With PBEsol, we obtain for Co1 Fe6 Mn2 in R-3 a calculated band gap of 0.00 eV.
Calculations on Fe1 Li1 Nb1 Sn1 in F-43m with PBEsol+DMFT yield a largest paramagnetic-state d-shell local moment at long times of 0.070 μB and a largest instantaneous d-electron local moment of 1.748 μB.
With r2SCAN, we obtain for the (10-10) surface of Fe3 Ga1 Ta2 in P63/mmc (film thickness 12.5 Å) a magnetization M of 1.02 μB per atom.
Calculations on a (110)-oriented film of Hf1 Ir1 Sn1 (approximately 9 Å thick, with Ru on the outermost Ir sites) with r2SCAN yield an E_vac − EF of 4.02 eV.
With LDA, we obtain for Te-site Sb (site 3 of 5) in low-temperature triclinic iridium ditelluride (substituted fraction x = 1/30) a N(E) within ~0.4 eV of EF of 0.457 states/eV per atom.
With TM, we obtain for O-site N (site 1 of 6) in La3 Lu1 O6 in Pm (substituted fraction x = 1/18) a total magnetic moment per cell of 1 μB and a largest local magnetic moment (spin contribution) of 0.496 μB.
With r2SCAN, we obtain for S-site P (site 3 of 3) in a sheet of ordered ZrS1.75Se0.25 (substituted fraction x = 1/21) a cell length a of 7.395 Å, a geometric thickness (center to center of the outermost atoms) of 3.146 Å, a mean dopant-site bond length (CN = 3) of 2.553 Å and a change in the in-plane area per atom of -0.502 %.
Calculations on Hf1 S2 Sn2 Te4 in Cm with mTASK yield a N(E) within ~0.4 eV of EF of 0.356 states/eV per atom.
Calculations on the (11-20) surface of As1 Pd1 Y1 in P63mc (film thickness 4.3 Å) with r2SCAN yield a mean nearest-neighbour distance of 2.629 Å, a geometric slab thickness excluding atomic radii of 2.344 Å and a minimum atomic pair distance r_min of 2.530 Å.
Calculations on the (100) surface of Ca1 Cu1 Ga2 Pt1 in I-4m2 (film thickness 8.2 Å) with r²SCAN+SOC yield a N(E) within ~0.2 eV of EF of 0.388 states/eV per atom.
Calculations on the (010) surface of ordered Sn0.5Ge0.5Te in Cm (film thickness 4.3 Å) with HISS yield an ionization energy of 4.87 eV.
With PBEsol, we obtain for Al in P4132 an atomic volume of 16.7 A^3/atom. As measured, Al (Fm-3m) has a volume of 16.41 Å³/atom (diffraction).
With r2SCAN, we obtain for the (100) surface of LaGaAl3 in I4mm (10.6 Å film) a surface energy per unit area of 0.97 J m-2.
Calculations on S-site Cl in ordered CdS0.2Te0.8 in I-4m2 (substituted fraction x = 1/5) with HSE06 yield a calculated widest DOS gap near the Fermi level EF of 1.330 eV and a calculated E_LUMO − E_HOMO of 0.000 eV.
With HSE06+D3(BJ), we obtain for a two-dimensional crystal of Bi1 Ge1 Te3 in P-31m (layer count 3) an ionization energy of 5.30 eV.
With optB88-vdW, we obtain for a neutral vacancy on the Ge sublattice (site 3 of 3) in Ge7 Rh5 in I4mm (36-atom supercell) a N(E) within ~0.4 eV of EF of 0.449 states/eV per atom.
Calculations on a neutral vacancy on the La sublattice (13-fold site) in La2 Mg1 Y1 in C2/m (32-atom simulation cell, with respect to the elemental phases) with optPBE-vdW (remark: doubtful: it includes the strain energy of another functional's geometry) yield a formation enthalpy of 1.74 eV.
Calculations on Al4NPAs2 in Pmm2 with PET-OMAD-S (machine-learned potential) yield an atomic volume of 18.4 A^3/atom.
With HSE12, we obtain for the (100) surface of Sn4GeTe5 in I4 (9.8 Å film) a calculated band gap of 1.21 eV.
With r2SCAN, we obtain for the (10-10) surface of Co1 Ni3 in R-3m (film thickness 4.9 Å) an E_vac − EF of 4.59 eV.
Calculations on the (11-20) surface of lead telluride in P63/mmc (film thickness 11.2 Å) with HSE06 yield a calculated band gap of 0.30 eV. In the lab, bulk PbTe (phase not stated) shows a band gap of 0.31 eV (300 K, at L point).
With WC, we obtain for Nb substituting for W in Ta2W in C2/m (1 in 12) (remark: doubtful: it includes the strain energy of another functional's geometry) a substitution energy of 0.19 eV.
With vdW-DF3-opt2, we obtain for the (101) surface of In5 Sc1 Zr4 in P4/mmm (film thickness 9.3 Å) a N(E) within ~0.2 eV of EF of 0.921 states/eV per atom.
With PET-OMat-S (machine-learned potential), we obtain for Pt5NiGe3 in Amm2 a bulk modulus K of 166 GPa.
With r2SCAN, we obtain for Y-site Lu (14-fold site) in In2 Ni1 Y6 in P-62m (substituted fraction x = 1/18) a cell length a of 8.742 Å, a lattice parameter c of 3.752 Å, a mean dopant-site bond length (CN = 2) of 2.697 Å and a ΔV/V (per-atom volumes) of -0.471 %.
Calculations on the (010) surface of BaCaO2 in Pnma (9.2 Å film) with PBEsol yield an E_vac − E_CBM of 1.01 eV.
With PBEsol, we obtain for Bi3Sb5O14 in P1 (remark: doubtful: the cell and its end members may not have kept one structure) a mixing energy relative to Bi4O7 and Sb4O7 in the P-1 structure of 25.04 meV/atom.
With r2SCAN, we obtain for La1 Lu1 Ni2 Sn1 in Cmmm an average distance from Lu to its 6 nearest neighbors of 2.848 Å.
With PBEsol, we obtain for a (100)-oriented film of Ag4 Au1 In1 (thickness: approx. 13 Å, indexing: ordered cell, substitution: Ni for outermost Ag) an E_vac − EF of 4.76 eV.
Calculations on a (001)-oriented film of Bi1 Ir1 O4 (thickness: approx. 7 Å, indexing: ordered cell, substitution: As for outermost Bi) with PBEsol yield a mean nearest-neighbour distance of 1.883 Å, a geometric thickness (center to center of the outermost atoms) of 6.380 Å and a nearest-neighbour separation between a substitutional atom and the host film of 1.793 Å.
Calculations on B2 Cr1 W1 in I41md with PBEsol yield an atomic volume of 9.3 A^3/atom.
With N12, we obtain for tetragonal SrTiO3 in I4/mcm a calculated widest DOS gap near the Fermi level EF of 1.885 eV and a calculated E_LUMO − E_HOMO of 1.885 eV. In the lab, it shows a band gap of 3.26 eV (perovskite, single crystal, 3 K, optical absorption).